crystal & space group & system & functional & remark & formation energy [eV/atom] & observed \\
\hline
ordered Hf₀.₅Zr₁.₅CN & No. 8 & - & DFT-PBEsol & doubtful: it includes the strain energy of another functional's geometry & -1.50 & - \\
Zr3NbMoWN6 & Cm & - & MACE-MPA-0 (machine-learned potential) & - & -0.95 & - \\
LaY2AlO6 & R3 & - & DFT-PBEsol & - & -3.35 & - \\
Zr3NbTi4Si8 & Pmm2 & - & AM05 & doubtful: it includes the strain energy of another functional's geometry & -0.60 & - \\
Ti₄N₄SO & No. 8 & - & MACE-MPA-0 (machine-learned potential) & - & -1.58 & - \\
VW₂ & No. 69 & - & MACE-MPA-0 (machine-learned potential) & - & -0.07 & - \\
Ba2N & R-3m & - & DFT-PBE & doubtful & -0.44 & - \\
Cu2Bi2Al2S3Cl8 & P63/m & - & DFT (LDA) & doubtful: it includes the strain energy of another functional's geometry & -1.15 & - \\
Zn₆Te₄SSe & No. 115 & - & PET-OMAD-S (machine-learned potential) & - & -0.49 & - \\
wurtzite-derived zinc silicon nitride & - & - & DFT-r2SCAN & - & -1.01 & - \\
ordered Mg₀.₅Zn₀.₅Sn₂O₅ & No. 38 & - & MACE-MPA-0 (machine-learned potential) & - & -1.88 & - \\
ScTaO4 & Pc & - & DFT-PBE & - & -3.16 & - \\
Nb5Se2S2 & C2/m & - & DFT-PBEsol & - & -0.90 & - \\
GeSSe & P3m1 & sheet, 1 layer & PBE+D3 & - & -0.14 & - \\
ordered Sn₀.₄Si₀.₁Ge₀.₅ & No. 160 & - & DFT-r2SCAN & - & 0.11 & - \\
potassium plumbate & No. 63 & - & DFT-PBEsol & - & -1.28 & - \\
NbCo₂Al & No. 123 & - & DFT (LDA) & doubtful: it includes the strain energy of another functional's geometry & -0.41 & - \\
AgW₃ & No. 225 & - & SevenNet-0 (machine-learned potential) & - & 0.50 & - \\
SnGe₂Se₂Te & No. 156 & - & DFT-PBEsol & doubtful: it includes the strain energy of another functional's geometry & -0.23 & - \\
ordered ZrSn₀.₅Ge₀.₅O₄ & No. 121 & - & MACE-MPA-0 (machine-learned potential) & - & -2.61 & - \\
KYOS & No. 25 & - & MACE-MPA-0 (machine-learned potential) & - & -2.13 & - \\
Cu3Au-type Ni₃In & - & - & DFT-PBE & - & -0.05 & Ni3In (P63/mmc): formation enthalpy -47.1 kJ/mol (at 298 K) \\
InGa₃Al₂N₆ & No. 8 & - & WC & - & -0.93 & - \\
PdNiGeSi & No. 31 & - & DFT-PBE & - & -0.41 & - \\
aluminum sulfide & No. 167 & - & DFT (LDA) & - & -1.31 & Al2S3 (P61): formation enthalpy -172.9 kcal/mol (298 K, combustion microbomb calorimetry) \\
HfSn₂GeO₈ & No. 47 & - & DFT-PBE & doubtful: it includes the strain energy of another functional's geometry & -2.02 & - \\
ordered MoS₀.₇₅Te₀.₅Se₀.₇₅ & No. 6 & - & DFT (LDA) & doubtful: it includes the strain energy of another functional's geometry & -0.72 & - \\
W2Se3S & Cm & - & DFT (LDA) & doubtful: it includes the strain energy of another functional's geometry & -0.67 & - \\
ScTi₂N₃ & No. 71 & - & PET-OMAD-S (machine-learned potential) & - & -2.01 & - \\
NbW2CrP2 & P4mm & - & DFT-r2SCAN & doubtful: it includes the strain energy of another functional's geometry & -0.22 & - \\
TiGeO₄ & No. 65 & - & DFT-r2SCAN & - & -2.60 & - \\
In2ScGaAl4O12 & P1 & - & DFT (LDA) & doubtful: it includes the strain energy of another functional's geometry & -2.91 & - \\